When tetragonal LiSr2NSe in P4/mmm is calculated with HSE06, the computed minimum direct band gap is 1.256 eV and the median photon energy hν for optical transitions is 5.807 eV.
When B2NP in P-4m2 (+2.4% biaxial strain in the (110) plane, other dimensions held) is calculated with GLLB-SC, the computed minimum direct band gap is 2.065 eV.
Experiment gives unstrained BaTiO3 (tetragonal, P4mm) a smallest direct gap of 3.13 eV (single crystal, 298 K, from k^2 extrapolation, optical absorption edge). We ran r²SCANh on rhombohedral BaTiO3 (+1.6% equibiaxial strain in (0001)) and found that its computed minimum direct band gap is 4.255 eV.
We ran mBEEF on trigonal Zn6S5Se in P31m and found that its computed minimum direct band gap is 2.875 eV.
We ran HISS+SOC on rhombohedral Al2ZnGeO6 in R3 (keeping the Sc2ZnGeO6 lattice) and found that its computed minimum direct band gap is 5.662 eV.
We ran HSE06 on Ga3Al4Sb7 in I-4m2 and found that its computed minimum direct band gap is 1.374 eV and its hole effective mass (harmonic mean over directions) is 0.152 m0.
As measured, SrHfO3 (Pnma) has a band gap of 6.1 eV (film, spectroscopic ellipsometry). When orthorhombic SrHfO3 in Cmcm (+3% equibiaxial strain in (001)) is calculated with HSE06, the computed minimum direct band gap is 4.712 eV.
We ran r2SCAN on tetragonal Rb2AsOF5 in I4mm (+0.5% equibiaxial strain in (110)) and found that its computed minimum direct band gap is 4.242 eV.
We ran BEEF-vdW on orthorhombic AsNO in I2_12_12_1 and found that its computed minimum direct band gap is 2.661 eV.
When triclinic GaPSSe3 in P1 (+1.5% equibiaxial strain in (001)) is calculated with HISS, the computed minimum direct band gap is 3.369 eV.
When rhombohedral Mg6ZnO7 in R-3m (P = 2 GPa) is calculated with HSE06, the computed minimum direct band gap is 5.492 eV.
When LiRhSe2 in P-3m1 is calculated with r2SCAN, the computed minimum direct band gap is 0.939 eV.
We ran HSE06 on monoclinic ZnSiO3 in C2/m and found that its computed minimum direct band gap is 4.845 eV.
When cubic V4Co4SiGe3 in P-43m (P = 8 GPa) is calculated with r2SCAN, the computed minimum direct band gap is 1.232 eV.
We ran HSE06 on tetragonal NaMgP in P4/nmm and found that its computed minimum direct band gap is 2.489 eV.
When orthorhombic InNbO4 in Cmcm is calculated with HISS, the computed minimum direct band gap is 6.185 eV.